Simulation summary

PET-OMAD-S (machine-learned potential) run on orthorhombic barium strontium copper phosphide BaSrCuP2 (Cmc21), under biaxial strain of +2% in the (001) plane finished: atomic volume = 26.2 A^3/atom
PET-OMat-S (machine-learned potential) run on orthorhombic ordered In0.75Al0.25Sb (Amm2) finished: atomic volume = 34.9 A^3/atom
LDA run on tetragonal cesium rubidium tin iodide CsRbSnI6 (P42/mmc) finished: atomic volume = 40.3 A^3/atom
r2SCAN run on tetragonal Ag-Cu compound Ag9Cu (P4/m), under biaxial strain of -1.5% in the (100) plane finished: atomic volume = 16.6 A^3/atom
r2SCAN+D3(BJ) run on triclinic MgAs4O8 (P-1) (remark: doubtful: it relaxed to a cell whose proportions differ from the given one's by over 8%) finished: atomic volume = 13.6 A^3/atom
MACE-MPA-0+D3(BJ) (machine-learned potential) run on rhombohedral indium gallium antimonide InGa6Sb7 (R3) finished: atomic volume = 29.5 A^3/atom
PBEsol run on rhombohedral Co-Pd compound CoPd (R-3m), under 9 GPa pressure finished: atomic volume = 12.3 A^3/atom
HSE06 run on orthorhombic hafnium molybdenum tungsten silicide HfMoW2Si4 (Pmmm) finished: atomic volume = 14.9 A^3/atom
r2SCAN+SOC run on paraelectric lithium tantalate finished: atomic volume = 10.6 A^3/atom; vs experiment: LiTaO3 (R3c): volume 10.56 Å³/atom (diffraction)
HSE06+D3 run on rhombohedral As2S2Se (R3m), under biaxial strain of +1% in the (0001) plane finished: atomic volume = 21.3 A^3/atom
PBEsol run on Co2CuAl (P4/mmm) finished: atomic volume = 11.0 A^3/atom
r2SCAN run on Ge5SnSe4Te2 (Pmm2) finished: atomic volume = 24.8 A^3/atom
rVV10 run on triclinic C16H10ZnN4O2 (P-1), +2.4% uniaxial deformation along [100] (remark: doubtful: the cell isn't fully relaxed) finished: atomic volume = 9.9 A^3/atom
PET-OMAD-S (machine-learned potential) run on cubic Ag-In-Bi compound Ag12In3Bi (Im-3m), -2.4% uniaxial deformation along [001] finished: atomic volume = 18.2 A^3/atom
SevenNet-l3i5 (machine-learned potential) run on rhombohedral PbCoC2O6 (R-3m) finished: atomic volume = 12.1 A^3/atom
TM run on trigonal Al6NP4As (P3m1) finished: atomic volume = 18.9 A^3/atom
TPSS run on tetragonal sodium aluminum fluoride (I4/mmm) finished: atomic volume = 14.7 A^3/atom; vs experiment: Na3AlF6 (P21/c): volume 11.72 Å³/atom (diffraction)
r2SCAN run on WHfO4 (P213) finished: atomic volume = 10.2 A^3/atom
r2SCAN run on pyrochlore indium disilicate finished: atomic volume = 9.6 A^3/atom; vs experiment: In2Si2O7 (C2/m): volume 11.89 Å³/atom (300 K, diffraction)
SCAN+rVV10 run on cubic cadmium selenide (Fm-3m) finished: atomic volume = 22.7 A^3/atom; vs experiment: CdSe (P63mc): volume 28.05 Å³/atom (diffraction)
PBEsol run on monoclinic MgBH5 (C2/c) finished: atomic volume = 8.4 A^3/atom
r2SCAN run on Ge4SSe3 (Cmmm) finished: atomic volume = 21.5 A^3/atom
HSE06 run on triclinic ordered Zr0.5Ti1.5B (P-1), under biaxial strain of +0.75% in the (100) plane finished: atomic volume = 14.0 A^3/atom
PBEsol run on rhombohedral In4Al3As4Sb3 (R3m) finished: atomic volume = 28.6 A^3/atom
PBEsol run on rhombohedral Sc4NiZnAlGa (R3m) finished: atomic volume = 17.7 A^3/atom
MACE-MPA-0 (machine-learned potential) run on tetragonal Ce-Y-Au-In compound CeYAu4In2 (P4/mmm) finished: atomic volume = 22.3 A^3/atom
GFN1-xTB (tight binding) run on tetragonal ordered Sn0.125Si0.875 (I-42m) finished: atomic volume = 22.9 A^3/atom
r2SCAN run on orthorhombic Sc-Ta-Mn compound Sc2TaMn (Imm2) finished: atomic volume = 18.5 A^3/atom
r2SCAN run on Ba3Bi2P4 (C2/c) finished: atomic volume = 32.9 A^3/atom
HSE06 run on ilmenite NiTiO3 (R-3) finished: atomic volume = 10.1 A^3/atom; vs experiment: volume 10.08 Å³/atom (diffraction)
PBEsol run on rock salt sodium chloride (Fm-3m) finished: atomic volume = 21.9 A^3/atom; vs experiment: volume 22.43 Å³/atom (diffraction)
PBEsol run on t-hafnia, -0.8% uniaxial deformation along [110] finished: atomic volume = 10.7 A^3/atom; vs experiment: unstrained HfO2 (P21/c): volume 11.53 Å³/atom (diffraction)